Computed values

* carbon diselenide (CSe$_2$) in Pa$\bar{3}$, no. 205, at a pressure of 1.5 GPa: LDA orientationally averaged effective hole mass (harmonic average) 0.922 m0
* Pd$_3$Sb$_2$ in Ibam, no. 72: HSEsol theoretical band-gap energy 0.00 eV
* CuGe$_2$SrZn in I$\bar{4}$m2, no. 119: BEEF-vdW average volume per atom 20.2 Å^3/atom
* BiKO$_6$Zr$_2$ in R3, no. 146: HSE theoretical minimum direct band gap 4.982 eV, median of the energy distribution of optical transitions 8.591 eV
* Au$_5$Cu$_3$ in I4mm, no. 107, at a pressure of 2 GPa: BLYP density of states N(E) averaged over approximately E$_F$ ± 0.2 eV 0.269 states/eV per atom
* Ir$_4$Mn$_5$ in I4/mmm, no. 139, at a pressure of 6 GPa: GGA-PBEsol (remark: not the ground state; doubtful: the run may have ended in a false, metastable or unconverged electronic or spin state) density of states N(E) averaged over approximately E$_F$ ± 0.2 eV 1.204 states/eV per atom, spin polarization around the Fermi energy 6.67 %, max. atomic spin moment m$_s$ 2.102 μB
* Pd2In in C2/m: GGA-PBEsol (remark: without LO-TO splitting) ω$_{max}$(Γ) 202 1/cm
* NbRu2Cu in P4/mmm: r²SCAN density of states N(E) averaged over approximately E$_F$ ± 0.2 eV 0.958 states/eV per atom, Fermi velocity averaged over the Fermi surface 3.402 10⁵ m/s
* epsilon-InSe in P-6m2: vdW-DF3-opt2 incompressibility 27 GPa [measured: InSe (γ, R3m): bulk modulus = 24 GPa (single crystal, single-crystal XRD)]
* CoGeMo in Pnma, no. 62: SevenNet-l3i5 (machine-learned potential) Voigt–Reuss–Hill shear modulus 55.18 GPa, polycrystalline Young's modulus (Hill) 152.1 GPa, isotropic Poisson ratio (VRH) 0.378, longitudinal sound velocity v$_l$ (polycrystalline) 5.497 km/s, transverse elastic wave velocity in the polycrystal 2.432 km/s, Debye temperature Θ$_D$ from the average sound velocity 343.2 K
* Hf$_2$Se$_7$TeZr$_2$ in Pm, no. 6, under uniaxial strain of -0.75% in the [100] direction: HSE06+D3 theoretical minimum direct band gap 0.507 eV, E$_{strained}$ − E$_{unstrained}$ 0.516 meV/atom, σ$_{uniaxial}$ (tensile > 0) -0.799 GPa
* YZr3N4 in P63/mmc: PET-OMAD-S (machine-learned potential) Voigt–Reuss–Hill shear modulus 136.4 GPa, polycrystalline Young's modulus (Hill) 338.1 GPa, elastic constant C$_{11}$ 385.0 GPa, elastic constant C$_{12}$ 123.2 GPa, elastic constant C$_{13}$ 137.0 GPa, elastic constant C$_{33}$ 379.9 GPa
* MgOPb$_3$ in Pm$\bar{3}$m, no. 221: LDA (remark: doubtful) density of states N(E) averaged over approximately E$_F$ ± 0.2 eV 0.391 states/eV per atom
* BaFeLaMg$_2$ in P4/mmm, no. 123, Pmmm configuration: PET-OMat-S (machine-learned potential) energy relative to the P4/mmm ordering 2.103 meV/atom
* Ge$_2$Mn in I4/mcm, no. 140: r²SCAN net magnetic moment μ 0.70 μ_B/atom
* AgAu in I4$_1$/amd, no. 141, starting space group Fddd: GGA-PBEsol average volume per atom 16.8 Å^3/atom
* BaIn4Sb2 in C2/m, +0.75% shear strain between [001] and [010]: HSE theoretical band-gap energy 0.00 eV
* S$_8$TiZr$_3$ in P$\bar{4}$3m, no. 215: r²SCAN (remark: doubtful) orientationally averaged effective hole mass (harmonic average) 0.798 m0
* ZrAgSn in P-62m, on the lattice of ZrAgAl: WC density of states N(E) averaged over approximately E$_F$ ± 0.2 eV 0.758 states/eV per atom
* VMoB3 in Amm2, Amm2 order with 56% unlike pairs: HSE theoretical band-gap energy 0.00 eV
* defect chalcopyrite CdAl2S4 in I-4: PBEsol+D3 (remark: doubtful) orientationally averaged effective hole mass (harmonic average) 1.879 m0
* GaO$_3$Y in R3c, no. 161: HSEsol theoretical band-gap energy 5.82 eV
* FeIrNbNi in Pmmm, no. 47: PET-OMat-S (machine-learned potential) average volume per atom 13.6 Å^3/atom
* HgZnSSe in R3m: GGA-PBEsol frequency of the lowest Γ-point optical mode (negative values denote imaginary frequencies) 34.93 1/cm
* GeSb$_3$Zn$_4$ in Pm$\bar{3}$m, no. 221: GGA-PBEsol (remark: doubtful) density of states N(E) averaged over approximately E$_F$ ± 0.2 eV 0.443 states/eV per atom
* AuInPd$_4$ in C2/m, no. 12: PET-OMAD-S (machine-learned potential) average volume per atom 15.6 Å^3/atom
* chromium monosilicide (CrSi) in P2$_1$/c, no. 14, under uniaxial strain of -1% in the [100] direction: r²SCAN longest Si–neighbour distance in the first coordination sphere 2.977 Å, mean ε$_{trans}$ 0.292 %
* magnesium orthotitanate (Mg$_2$TiO$_4$) in Imma, no. 74, biaxial ε$_∥$ = -2.4%, (010) plane: HSE unit cell dimension a 5.731 Å, lattice constant b 12.24 Å, unit-cell edge length c 8.246 Å, density 3.686 g/cm^3, mean nearest-neighbour distance 1.883 Å, minimum distance from Ti to its nearest neighbors 1.789 Å [measured: unstrained Mg2TiO4 (cubic, Fd-3m): density = 3520 kg/m³]
* GeO$_8$Pb$_5$ in P$\bar{1}$, no. 2: r2SCAN+rVV10 longest Pb–neighbour distance in the first coordination sphere 2.517 Å
* BaCuInS$_3$ in Cmcm, no. 63: vdW-DF2 theoretical minimum direct band gap 0.358 eV
* ZrSnSi2O8 in I-4: SevenNet-0 (machine-learned potential) average volume per atom 10.1 Å^3/atom
* tetrataenite (FeNi), under uniaxial strain of +1.5% in the [110] direction: r²SCAN net magnetic moment μ 1.77 μ_B/atom [measured: unstrained Fe0.5Ni0.5 (alloy, Fm-3m): saturation moment per atom = 1.65 μB (magnetisation)]